- Heusler FeCo2In (Fm-3m): DFT-PBEsol cell volume per atom 12.7 Å3/atom [expt.: volume 11.67 Å³/atom (diffraction)]
- tetragonal Cu2HgSiS4 (I-42m), at a pressure of 8 GPa: DFT-HSE06 cell volume per atom 17.9 Å3/atom